Calculated properties

formula; symmetry; case; observed; functional; remark; result
RbLaS2; R-3m; -1% biaxial strain in the (0001) plane; -; WC; without LO-TO splitting; maximum zone-center phonon frequency (no LO-TO splitting) 245 cm-1
Fe₄Co₃Pt; P4/mmm, no. 123; -; -; EAM (force field); without LO-TO splitting; maximum zone-center phonon frequency (no LO-TO splitting) 322 cm-1
HfV3O8; P2/m; -; -; PBE; -; net spin moment 0.25 μB per atom
CdSn₃O₄; -; atomically thin sheet, uniaxial ΔL/L0 = +2% along the in-plane direction orthogonal to a shortest lattice vector; -; PBEsol; -; "average nearest-neighbour interatomic distance 2.213 Å; height difference Δz between the highest and lowest atoms 2.228 Å; shortest Cd–X distance (X in the first shell) 2.193 Å; longest Cd–X distance (X = first-shell neighbor) 2.193 Å; transverse in-plane strain ε_trans 0.008 %"
ScFeO₃; P4mm, no. 99; -; ScFeO3 (R3c): ordered moment 3.71 μB (for Fe, 5 K, neutron powder diffraction); PBEsol; not the ground state; "spin polarization P close to the Fermi level -18.90 %; maximum atom-resolved spin moment 3.770 Bohr magnetons"
rock salt SrS; -; at a pressure of 1.5 GPa; -; TPSS; -; direction-averaged hole mass mh (harmonic mean) 0.531 m0
Mg2AgSn2; I41/amd; +2.25% biaxial strain in the (100) plane, other dimensions held; -; PBEsol; doubtful; strain energy 8.616 meV atom⁻¹
Nb5ZrN6; P-3m1; on the lattice of Hf5ZrN6; -; PBE; -; "average nearest-neighbour interatomic distance 2.264 Å; mean bond length between the Nb site and its 6 nearest neighbours 2.265 Å"
GaSe; -; atomically thin sheet, +0.8% in-plane biaxial strain; -; PBE0@PBE; -; ionization potential (IP) 6.65 eV
Co₃NiV₈; Pm-3m, no. 221; -; -; PBEsol; doubtful; maximum atom-resolved spin moment 0.133 Bohr magnetons
ordered Sc₀.₆Al₀.₄N; C2/m, no. 12; ε_biax = +1.5% in the (100) plane; -; PET-OMAD-S (machine-learned potential); -; "strain energy 6.464 meV atom⁻¹; mean biaxial stress (tension positive) 6.681 GPa"
Mg₂CrWO₈; Amm2, no. 38; -; -; PBEsol; -; CBM effective mass 3.16 m0
Bi3SbSe6; -; sheet; -; PBE0@PBE; -; electron affinity 4.54 eV
CaRuO₃; I4/mcm, no. 140; -; -; PBE; doubtful; minimum optical phonon frequency ω_min at the Γ point (imaginary modes negative) -83.58 cm-1
ordered PbHf₀.₅Ti₀.₅O₃; P4mm, no. 99; ε_biax = +1% in the (001) plane; -; PET-OMat-S (machine-learned potential); -; "strain energy 1.738 meV atom⁻¹; mean biaxial stress (tension positive) 2.046 GPa"
Eu₂IrPd₃Si₄; C222, no. 21; -; -; PBE+U; -; "cell length a 5.981 Å; lattice constant b 5.996 Å; c-axis lattice parameter 10.14 Å"